Computed values

r2SCAN0 run on ordered In0.25Al0.75P (Amm2), biaxially strained by +1% in the (100) plane finished: theoretical smallest valence-to-conduction band gap at the same k-point = 2.968 eV
vdW-DF-C09 run on WCrO6 (P4/nmm) finished: electronic density of states near the Fermi level (within about 0.4 eV) = 0.120 states/eV per atom
HSE06 run on Ca5Mg (C2/m) (remark: doubtful: it relaxed to a cell whose proportions differ from the given one's by over 8%) finished: ΔH_f = 0.00 eV atom⁻¹
r2SCAN+rVV10 run on Mg2V2O7 (P-1), +1% uniaxial strain along [010] finished: E_strain = 0.408 meV per atom, stress along the uniaxial loading direction (positive for tension) = 1.094 GPa
PBEsol run on V2CoGa (Immm) finished: ΔH_f = -0.27 eV atom⁻¹
optB86b-vdW run on Hf2Co3Si (P6_3/mmc) finished: electronic density of states near the Fermi level (within about 0.4 eV) = 0.820 states/eV per atom
OFR2 run on Lu2Mo2C3 (C2/m), +0.75% biaxial strain in the (001) plane finished: electronic density of states near the Fermi level (within about 0.2 eV) = 0.320 states/eV per atom
rev-vdW-DF2 run on CSe (Pnma) finished: hole conductivity effective mass (directional harmonic mean) = 1.856 m_e
PBEsol run on Na2AgTlF6 (R3) finished: m_e* = 0.57 m_e
PBEsol run on Rb2Cd2AsBi (P4mm) finished: mean atomic volume = 31.8 Å^3/atom
SevenNet-l3i5+D3(BJ) (machine-learned potential) run on CO2 (P42/mnm), at 1 GPa (remark: without LO-TO splitting) finished: highest phonon wavenumber at q = 0 (without LO–TO splitting) = 2312 cm-1; vs experiment: CO2 (alpha-CO2 (cubic), Pa-3): highest zone-centre phonon = 2344 cm⁻¹ (film, 65 K, infrared transmission spectroscopy)
PBEsol run on LaAgSeSO8 (P3m1), biaxially strained by -2.4% in the (0001) plane finished: mean atomic volume = 15.2 Å^3/atom
HSE06+D3(BJ) run on VSn2Se6 (C2/m), +3% uniaxial deformation along [010], cell otherwise fixed (remark: doubtful: the k-mesh, or the interpolation on it, may be too coarse) finished: net spin moment = 0.13 μB per atom
LDA run on CuLi8 (I4/mmm) finished: electronic density of states near the Fermi level (within about 0.2 eV) = 0.473 states/eV per atom
PBEsol run on GaSeS (P1) finished: bulk modulus B = 26 GPa
PBEsol run on Sr2CaO2I2 (C2/m) (remark: without LO-TO splitting) finished: highest phonon wavenumber at q = 0 (without LO–TO splitting) = 468 cm-1